Simulation summary

| formula | space group | system | theory | result | observed |
|---|---|---|---|---|---|
| ZrMo3N4 | P2/m, No. 10 | - | DFT-PBE | cell volume per atom 11 Å^3/atom | - |
| InSe | - | nanosheet, +1.6% uniaxial strain in its plane, at right angles to a shortest lattice vector | DFT-PBE | ionization potential 5.9 eV | - |
| BaS | Pm-3m, No. 221 | - | DFT-r2SCAN | cell volume per atom 28 Å^3/atom | BaS (Fm-3m): volume = 32.58 Å³/atom (diffraction) |
| Ga2AlPAs2 | I-4m2, No. 119 | +3% biaxial strain in the (001) plane | PET-MAD-S 1.6 (machine-learned potential) | cell volume per atom 23 Å^3/atom | - |
| Pt5Ni3Ge2Si6 | Pm, No. 6 | +2.25% uniaxial strain along [100] | PET-OMat-S (machine-learned potential) | strain energy 3.560 meV per atom; σ_uniaxial (tensile > 0) 3.343 GPa | - |
| SbNbBi2I2 | P-6m2, No. 187 | - | PBE+D3(BJ) | DOS within ~0.2 eV of E_F 0.716 states/eV per atom | - |
| MoCrC2 | P63/mmc, No. 194 | +1% biaxial strain in the (0001) plane | DFT-PBEsol | strain perpendicular to the (0001) plane -0.490 % | - |
| PbGe | F-43m | - | DFT-PBEsol | cell volume per atom 31 Å^3/atom | - |
| AsSbSe3 | R3m | - | PET-OMAD-S+D3(BJ) (machine-learned potential) | cell volume per atom 23 Å^3/atom | - |
| Ti3ZrNb2N6 | P3m1 | - | DFT-r2SCAN | lattice parameter along the a axis 3.071 Å; length of lattice vector c 15.22 Å; crystal density 6.745 g/cm³; mean nearest-neighbour distance 2.157 Å; min. Ti–1NN distance 2.116 Å; distance from Ti to its farthest first-shell neighbor 2.158 Å | - |
| HgZnS2 | P3m1, No. 156 | -1% biaxial strain in the (10-10) plane | DFT-PBEsol | minimum optical phonon frequency ω_min at the Γ point (imaginary modes negative) 37.03 1/cm | - |
| Ni2InBi | Pmn21, No. 31 | - | DFT-PBEsol | DOS within ~0.2 eV of E_F 0.599 states/eV per atom | - |
| VMoN2 | P3m1, No. 156 | - | DFT-PBE | formation energy from the elements -0.8 eV per atom | - |
| Mg2CdZn2O5 | R3m | +2.25% biaxial strain in the (10-10) plane | DFT-PBE | length of lattice vector c 42.25 Å; crystal density 4.596 g/cm³; mean nearest-neighbour distance 2.028 Å; min. Cd–1NN distance 2.188 Å; distance from Cd to its farthest first-shell neighbor 2.265 Å; strain perpendicular to the (10-10) plane -2.288 % | - |
| CdIn2Se2Te2 | Ama2, No. 40 | - | DFT-PBE | formation energy from the elements -0.5 eV per atom | - |
| Cu2CdSnO4 | P-3m1, No. 164 | at 10 GPa | DFT-PBEsol | cell volume per atom 13 Å^3/atom | - |